Calculated properties

ordered GaSe0.5S0.5 in P-6m2, No. 187, Bi_S, 1-in-8 replacement
functional: rSCAN
theoretical widest gap near the Fermi level: 1.413 eV
theoretical gap between filled and empty levels: 0.000 eV

B2 TiOs
functional: DFT (PBEsol)
volume: 14.3 Å³ per atom
experimental value: volume = 14.47 Å³/atom (diffraction)